First-principles data

LiZnP (space group F-43m, #216); DD-r2SCANH with spin-orbit coupling; calculated bandgap: 2.1 eV [experimental value: band gap 2.04 eV (half-Heusler)]
CsNaCd2Te3 (space group P2221, #17); HSE06; calculated bandgap: 1.9 eV
beta-PbO (space group Pbcm); HSE06+D3; calculated bandgap: 2.9 eV [experimental value: band gap 2.7 eV (orthorhombic, indirect)]
imiterite Ag2HgS2; PBE; calculated bandgap: 0.4 eV
NaLaS2 (space group R-3m, #166); DD-r2SCANH with spin-orbit coupling; calculated bandgap: 4.0 eV
Na4TiS4 (space group I-42m, #121); r2SCAN+rVV10; calculated bandgap: 2.7 eV
Fe5Al8 (space group I-43m); r2SCAN; calculated bandgap: 0.0 eV
Hf5Si3B (space group P63/mcm); r2SCAN+rVV10; calculated bandgap: 0.0 eV
SrAl2H8 (space group C2/m, #12); HSE06; calculated bandgap: 4.6 eV
CsCuBeS2 (space group Cmme); HSE06; calculated bandgap: 2.9 eV
IrTeBr (space group P3m1); HSE06; calculated bandgap: 2.0 eV
As2PoTe2 (space group P21/c, #14); r2SCAN+rVV10; calculated bandgap: 0.7 eV
Li3YBr6 (space group C2/m, #12); HSE06; calculated bandgap: 5.2 eV
CuHf2N2 (space group I4/mmm, #139), NSP calculation; r2SCAN; calculated bandgap: 0.0 eV
SrGe2 (space group P63/mmc, #194); r2SCAN; calculated bandgap: 0.0 eV
Sr2BN2Cl (space group R-3m); PBE; calculated bandgap: 2.5 eV
BiOF (space group C2/m); HSE06; calculated bandgap: 4.6 eV [experimental value: BiOF (P4/nmm): band gap 3.64 eV (optical gap)]
K2PdF4 (space group I4/mmm, #139); r2SCAN; calculated bandgap: 2.0 eV
AlOI (space group Pca21, #29); HSE06; calculated bandgap: 2.8 eV
NaAlP8 (space group P-1, #2); HSE06; calculated bandgap: 1.2 eV
KBiF6 (space group R-3, #148); HSE06 with spin-orbit coupling; calculated bandgap: 5.5 eV
NaCdSb (space group Pnma, #62); HSEsol; calculated bandgap: 0.6 eV
BAsO3 (space group R3c, #161); r2SCAN+D4; calculated bandgap: 4.5 eV
KLaTcO4 (space group P4/nmm, #129); r2SCAN+rVV10; calculated bandgap: 1.3 eV